Computed values

Compound & Space group & System & Method & Result & experimental value \\
\hline
Ra2Pa2O7 & Imma & - & r²SCAN & formation energy -3.63 eV per atom & - \\
Heusler YPd2Sn & - & - & r²SCAN & shear modulus 21 GPa; Young's modulus 58 GPa & - \\
NiAl & P2_13 & non-spin-polarized & r²SCAN & bulk modulus 170 GPa & NiAl (Pm-3m): bulk modulus = 158 GPa \\
TlNbO3 & P4mm & - & GGA-PBEsol & volume 15.7 Å³ per atom & - \\
MgFe5V6O24 & P1 & - & r2SCAN+U & bulk modulus 96 GPa & - \\
CsAl2Ti2F15 & R-3c & - & HSE06 & theoretical band gap 7.21 eV & - \\
Ba4Mn4MoO3(PO4)(P2O7)3 & P1 & - & r2SCAN+U & lead of parallel spins over the best other order -15 meV per magnetic atom & - \\
(310)-oriented WGa4 surface & Im-3m & - & r²SCAN & surface energy 1.61 J/m² & - \\
LuW2SiS7 & P312 & - & HSE06+D3 & volume 19.8 Å³ per atom & - \\
ScHfPt5 & P4/mmm & - & r²SCAN & formation energy -0.97 eV per atom & - \\
Ni5SnBi & Cmcm & - & r²SCAN & volume 14.9 Å³ per atom & - \\
CaMg3Te4 & P-3m1 & - & r2SCAN+rVV10 & bulk modulus 27 GPa & - \\